PBE run on SnGe4S2Se3 (R3m, rhombohedral), +2% biaxial strain in the (10-10) plane, other dimensions held finished: calculated band gap = 0.45 eV
PBEsol run on Cs4Au6S5 (P31m, trigonal) finished: calculated band gap = 2.22 eV
PBE+D3(BJ) run on cubic CsPbBr3 (Pm-3m), +3% uniaxial strain along [110] finished: calculated band gap = 1.47 eV
RPBE run on Ni2In-type Mn2Sn finished: calculated band gap = 0.00 eV
r²SCAN run on La2Zr2O7 (Fd-3m) finished: calculated band gap = 4.53 eV
PBE0 run on ordered Sb2S0.5Te2.5 (Pm, monoclinic), -1.5% uniaxial strain along [001] finished: calculated band gap = 0.80 eV
rev-vdW-DF2 run on SnPt3Se8 (C2/m, monoclinic) finished: calculated band gap = 0.00 eV
TPSS run on WCrO6 (Pm, monoclinic) finished: calculated band gap = 1.90 eV
HSE06 run on Ba2ScNbO6 (I4/mmm, tetragonal), on the lattice of Sr2ScNbO6 finished: calculated band gap = 4.25 eV
LDA run on Fe7W (Im-3m, cubic), +0.75% shear strain between [110] and [001] finished: calculated band gap = 0.00 eV
rev-vdW-DF2 run on PtPF (P3m1, trigonal), at 2 GPa finished: calculated band gap = 0.45 eV
PBEsol run on La2Ru3Fe3Si4 (P2/m, monoclinic), -1% uniaxial strain along [010] finished: calculated band gap = 0.00 eV
PBEsol run on B6N5P (R32) finished: calculated band gap = 1.73 eV
WC run on KInTi2O6 (I-42m, tetragonal), at 4 GPa finished: calculated band gap = 1.74 eV
PBEsol run on InGa2AlO6 (R3) finished: calculated band gap = 2.61 eV
GLLB-SC run on BiSbSe2Te, 2D sheet, +3% biaxial strain in its plane finished: calculated band gap = 1.45 eV
HSE06@PBE run on ordered Al0.5In0.5N (P3m1, trigonal) finished: calculated band gap = 1.58 eV [experiment: Al0.5In0.5N (alloy, wurtzite, P63mc): optical gap 2.56 eV (film, sputtered on sapphire, degenerate n-type 10^20-10^21 cm-3, Burstein-Moss shifted)]
HSEsol run on ordered In0.75Ga0.25Te (I422, tetragonal) finished: calculated band gap = 0.48 eV
PBE run on rock-salt MgS (Fm-3m), -1% biaxial strain in the (001) plane finished: calculated band gap = 2.77 eV
SCAN run on SrNbO3 (Pm-3m, cubic), on the lattice of SrTiO3 finished: calculated band gap = 0.00 eV
HSE06 run on SnGeSeTe (R3m, rhombohedral) finished: calculated band gap = 0.77 eV
rSCAN run on LuAlO3 (R3c, rhombohedral), +1.6% biaxial strain in the (0001) plane finished: calculated band gap = 5.68 eV
HSE06@PBE run on GeSiO4 (C2) finished: calculated band gap = 6.27 eV
PBEsol run on InGaAl2Sb4 (Pmm2, orthorhombic), at 4 GPa finished: calculated band gap = 0.55 eV
r²SCAN run on Cu2O (Pn-3m) finished: calculated band gap = 0.77 eV [experiment: band gap 2.17 eV (300 K, direct)]
GW (G0W0@PBE) run on Al3PAs2 (I-4m2, tetragonal) finished: calculated band gap = 2.07 eV
PBE run on Mg2TiSiO6 (R3), -0.8% biaxial strain in the (10-10) plane finished: calculated band gap = 3.38 eV
HSE06@PBE run on Mg4Ta2Se9 (P-3c1, trigonal) finished: calculated band gap = 1.35 eV
GW (G0W0@PBE) run on MgO (Pm-3n, cubic) finished: calculated band gap = 5.42 eV [experiment: MgO (Fm-3m): band gap 7.8 eV]
LDA run on half-Heusler ScNiBi finished: calculated band gap = 0.23 eV
HSE06@PBE run on ZrMo2O8 (C2/c, monoclinic), +3% biaxial strain in the (010) plane, other dimensions held finished: calculated band gap = 4.50 eV
HSE06@PBE run on La2SSe2 (P-6m2, hexagonal), +2.4% biaxial strain in the (10-10) plane, other dimensions held finished: calculated band gap = 2.03 eV